At the r2SCAN+rVV10 level, FeCrBr6 in Fdd2 shows a D_calc of 4.55 g/cm3, a decomposition energy (negative if stable) of 1 meV atom⁻¹ and a cohesive energy Ec of 3.07 eV atom⁻¹. At the r²SCAN level, KB2F7 in P21/c shows a net magnetic moment μ of 0.00 μ_B/atom. At the PET-MAD level, LaNb3WO12 in Pm (temperature: 1200) shows an average linear CTE (300–1200 K, MD with a universal MLIP) of 6.6 ppm/°C. According to r²SCAN, Gd2GeMoO8 in I-4 has a volume per atom of 12.3 A^3/atom. In experiments on YFeO3 (Pnma), the volume is 11.19 Å³/atom (diffraction). According to r2SCAN+U, hexagonal YFeO3 in P63/mmc has a volume per atom of 12.6 A^3/atom. According to r²SCAN, Hf2NiP in P21/m has a net magnetic moment μ of 0.00 μ_B/atom. At the r²SCAN level, FeIr in P-6m2 shows a calculated bandgap energy of 0.00 eV. At the r²SCAN level, Rb2O2 in Cmce shows a volume per atom of 22.0 A^3/atom. At the r2SCAN+U level, RbMo2F6 in I-4m2 shows a maximum local magnetic moment of 2.29 μB, a saturation magnetisation μ_0M_s of 0.00 T and an energy advantage of parallel spin alignment over the best alternative arrangement of -44 meV per magnetic atom. As measured, CrS (monoclinic, C2/c) has an ordered moment of 3.4 μB (for Cr, neutron diffraction). At the r2SCAN+rVV10 level, CrS in Cccm shows a maximum local magnetic moment of 3.29 μB, a saturation magnetisation μ_0M_s of 0.00 T and an energy advantage of parallel spin alignment over the best alternative arrangement of -19 meV per magnetic atom. According to PBE, La2Pt3Bi in P21/m (spin-restricted) has a volume per atom of 24.6 A^3/atom. At the PBE level, CuMnCl4 in I-4 shows an E_f of -0.83 eV atom⁻¹. According to r²SCAN, LaMgPd in P-62m has a B0 of 63 GPa. According to r²SCAN, Ba2CuGe2O7 in P-421m has an E_f of -2.18 eV atom⁻¹. At the r2SCAN+rVV10 level, CsPb2InO6 in Immm shows a B0 of 52 GPa. According to r2SCAN+U, Fe2Rh2O5F3 in Amm2 has a maximum local magnetic moment of 3.84 μB, a saturation magnetisation μ_0M_s of 0.07 T, an absolute value of the spin polarization at EF of 42 % and an energy advantage of parallel spin alignment over the best alternative arrangement of -15.8 meV per magnetic atom. According to r²SCAN, KNaSr3Sn2 in R3m has a volume per atom of 37.6 A^3/atom. At the r²SCAN level, a (11-20)-oriented Mn2(CN2)N surface in R-3m shows a vacuum work function of 4.22 eV. According to r2SCAN+U, Gd5Cr3O12 in P-1 has a D_calc of 7.75 g/cm3 and a decomposition energy (negative if stable) of 78 meV atom⁻¹. According to PBE0, RbBrF6 in Fm-3m has a net magnetic moment μ of 0.00 μ_B/atom. At the r²SCAN level, LaOsIrP in P4/nmm shows an E_f of -0.47 eV atom⁻¹. According to r²SCAN, YPd2In in Fm-3m has a D_calc of 8.99 g/cm3, a cohesive energy Ec of 4.55 eV atom⁻¹ and a density of states at the Fermi energy of 0.48 per eV per atom. According to r²SCAN, Sc4PtSi in P21/m has a volume per atom of 20.4 A^3/atom. Experiment gives Fe2SiO4 (Fd-3m) a volume of 9.98 Å³/atom (296 K, diffraction). At the PBE level, gamma-Fe2SiO4 in Fd-3m shows a volume per atom of 10.0 A^3/atom. According to DD-r2SCANH with spin-orbit coupling, LaB3O6 in C2 has a lowest direct band-to-band transition energy minus band gap in DD-r2SCANH of 0.18 eV. According to r²SCAN, Lu3SnC in Pm-3m has a D_calc of 10.31 g/cm3, a decomposition energy (negative if stable) of -127 meV atom⁻¹, a cohesive energy Ec of 5.54 eV atom⁻¹ and a density of states at the Fermi energy of 0.40 per eV per atom. At the r²SCAN level, ThCoSn in P-62m shows a shear modulus G of 52 GPa and an elastic modulus of 137 GPa. At the PBE level, half-Heusler HfPtGe in F-43m shows a volume per atom of 19.7 A^3/atom. Experiment gives Cs3MgH5 (I4/mcm) a volume of 24.90 Å³/atom (diffraction). At the r²SCAN level, Cs3MgH5 in I4/mcm shows a volume per atom of 24.6 A^3/atom. According to r²SCAN, elpasolite Rb2NaCuF6 has a calculated direct band gap of 2.15 eV. According to diffusion Monte Carlo on cohesion (with LDA's fixed nodes), K2B12H12 in Fm-3 has an atomisation energy per atom calculated with diffusion QMC of 4.36 eV atom⁻¹. At the r²SCAN level, CuF4 in Fdd2 shows a maximum local magnetic moment of 0.55 μB, a saturation magnetisation μ_0M_s of 0.00 T and an energy advantage of parallel spin alignment over the best alternative arrangement of -4 meV per magnetic atom.